| Compound | Space group | System | Theory | Remark | Volume [Å³/atom] | experiment |
|---|---|---|---|---|---|---|
| TiTaCo3Al3 | No. 166 | - | r²SCAN | - | 13.3 | - |
| LiMnPO4 | Pnma | - | PET-OMat-S (machine-learned potential) | not the ground state | 11.2 | volume 10.81 Å³/atom (diffraction) |
| Pd2Ge | P63/mmc | - | PBE | - | 15.3 | - |
| Ge2SSe | No. 31 | - | rev-vdW-DF2 | - | 22.3 | - |
| selenium | No. 221 | +3.6% biaxial strain parallel to (001) | r2SCAN+D3(BJ) | - | 22.9 | unstrained Se (P21/c): volume 28.47 Å³/atom (173 K, diffraction) |
| MoMnP2 | No. 164 | - | PBE | - | 13.6 | - |
| LiTi8O13 | R-3 | at 4 GPa | PBEsol | - | 10.5 | - |
| CdInGaSe4 | No. 82 | -1.5% biaxial strain parallel to (110) | PBE | - | 27.8 | - |
| Mo6SbS8 | No. 148 | +4.5% biaxial strain parallel to (0001) | PBEsol | - | 18.9 | - |
| Na3Ag2Cl5 | No. 12 | [001] axis strained uniaxially by +0.75% | PET-OMat-S (machine-learned potential) | - | 22.7 | - |
| HfTiV2O8 | No. 35 | -2% biaxial strain parallel to (010) | PBEsol | - | 10.2 | - |
| TiTa2NbC4 | No. 10 | -0.75% biaxial strain parallel to (001) | r²SCAN | - | 10.8 | - |
| zabuyelite (lithium carbonate) | - | +0.8% biaxial strain parallel to (001) | SevenNet-0 (machine-learned potential) | - | 10.4 | unstrained Li2CO3 (C2/c): volume 9.73 Å³/atom (diffraction) |
| In2Cu | No. 123 | under 20 GPa | MACE-MPA-0 (machine-learned potential) | - | 18.3 | - |
| antiperovskite Ti3TlC | - | - | PET-OMat-S (machine-learned potential) | - | 15.4 | - |
| InAlPAs | No. 25 | - | PBEsol | - | 24.0 | - |